Calculated properties

Crystal	Space group	System	Method	Remark	Result	experimental value
elpasolite Cs2KScCl6	Fm-3m	(110) surface, 11.7 Å film	DFT-PBE	-	electron affinity 2.89 eV	-
indium(II) sulfide	#194	-	DFT (LDA)	-	computed band gap 0.57 eV	InS (orthorhombic, Pnnm): band gap = 1.9 eV
ordered In2Si0.5Ge1.5O7	#166	-	DFT-PBE	-	elastic Debye temperature 528.2 K	-
HfN6Ti5	#2	Nb substituting for Ti (site 1 of 3), substitution level 1/15	DFT-PBE	-	density of states within about 0.4 eV of the Fermi level 0.415 states/eV per atom	-
CdZn2Se3	P3m1	-	Stillinger-Weber (force field)	-	volume 24.3 Å³/atom	-
MoTe2	P21/m	-	PBE+D3(BJ)	-	volume 24.2 Å³/atom	MoTe2 (P63/mmc): volume = 24.96 Å³/atom (diffraction)
NaI	Fm-3m	(110) surface, 4.5 Å film	vdW-DF-cx	-	electron affinity 2.53 eV	NaI (Fm-3m): electron affinity = 1.5 eV
Ge7Si6Sn	#8	-	DFT-PBE	-	lattice constant a 6.959 Å; lattice constant b 4.018 Å; lattice constant c 23.12 Å	-
ordered CsMg0.5Zn0.5F3	#225	-	PBEsol+U	-	energy of mixing from CsMgF3 and CsZnF3 in the Pm-3m structure 0.697 meV/atom	-
t-hafnium dioxide	-	Y substituting for Hf, substitution level 1/8	MACE-MPA-0 (machine-learned potential)	-	substitution energy 2.03 eV	-
ordered In0.5Al0.5Sb	#156	(11-20) facet, 8.9 Å thin film	rSCAN	-	electron affinity 3.90 eV	-
NbS2Se2Sn	#10	sheet, 1L nanosheet	DFT (LDA)	-	cleavage energy 0.35 J/m2	-
AgCl2Na	#156	Zn substituting for Ag (site 2 of 3), substitution level 1/9	DFT-PBEsol	-	substitution energy 0.58 eV	-
AlGa3P4	P-43m	-	DFT-PBEsol	-	energy of formation -0.45 eV/atom	-
GeO8SiSnZr	#6	N substituting for O (next to 2 Ge and 1 Sn), x_N = 12.5%	DFT-r2SCAN	-	lattice constant a 4.561 Å; lattice constant b 3.038 Å; lattice constant c 9.280 Å; mean distance from the doped site to its 3 nearest neighbours 2.001 Å; change in volume per atom 1.984 %	-
Hf2ZrBC2	P3m1	Ta substituting for Zr, 1 in 4	DFT-PBE	-	lattice constant a 3.299 Å; lattice constant c 8.269 Å; mean distance from the doped site to its 6 nearest neighbours 2.317 Å; change in volume per atom -1.587 %	-
AgAl3La	#107	(1 0 0) facet, 13.1 Å thin film	DFT-PBE	doubtful	density of states within about 0.2 eV of the Fermi level 0.451 states/eV per atom	-
ordered Ge0.5Si2.5N4	#82	O substituting for N (next to 1 Ge and 2 Si), substitution level 1/16	PBE+D3(BJ)	doubtful: it includes the strain energy of another functional's geometry	substitution energy -0.15 eV	-
thortveitite-type indium pyrosilicate	-	-	DFT (LDA)	-	mean distance from In to its 6 nearest neighbours 2.154 Å	-
MoSi2-type Ti2Zn	-	Cu substituting for Zn, substitution level 1/9	DFT-PBEsol	-	density of states within about 0.4 eV of the Fermi level 0.906 states/eV per atom	-
CGa2Mn6N	#123	Cu substituting for Mn (next to 2 N), x_Cu = 8.33%	DFT-PBE	-	lattice constant a 3.823 Å; lattice constant c 7.579 Å; mean distance from the doped site to its 2 nearest neighbours 1.968 Å; change in volume per atom 1.662 %	-
WVS4	P-6m2	-	DFT-HSE06	-	largest spin moment on one atom 0.987 μB	-
AuCuSn2	#149	-	DFT (LDA)	-	density of states within about 0.4 eV of the Fermi level 0.356 states/eV per atom	-
CoTiO3	R-3	Sn substituting for Ti, 1 in 8	DFT-PBE	-	net spin moment of the cell 24 μB; largest spin moment on one atom 2.458 μB	-
CdBrI	P3m1	sheet, 4 layers	r2SCAN+rVV10	doubtful	electron affinity 4.72 eV	-
GaHf	#187	(11-20) facet, 6.2 Å thin film	DFT (LDA)	doubtful: it includes the strain energy of another functional's geometry	surface energy 1.45 J/m2	-
ordered W0.5Mo0.5Te2	#187	-	optB88-vdW	-	computed band gap 0.74 eV	-
HfSSeSnTe2	-	sheet	PW91	doubtful: it includes the strain energy of another functional's geometry	energy of mixing from HfSnSe2Te2 and HfSnS2Te2 as such sheets 1.367 meV/atom	-
MoSi2Ti	#31	(1 0 0) facet, 4.0 Å thin film	DFT-PBE	-	mean distance to the nearest neighbour 2.513 Å; distance between the film's outermost nuclei 2.302 Å; shortest distance between two atoms 2.507 Å	-
ordered Ge1.5Si1.5N4	#5	-	DFT-HSE06	-	computed widest gap near the Fermi level 4.295 eV; computed gap between filled and empty levels 4.295 eV	-
CuAl2-type CrSb2	I4/mcm	neutral Sb-on-Cr antisite, 24-atom cell	DFT-PBE	-	mean outward shift of the defect site's first shell of neighbours 0.143 Å; largest shift of a host atom 0.192 Å	-
BiSbTe3	#160	sheet, 3-layer slab	DFT-HSE06	doubtful	ionization energy 4.84 eV	-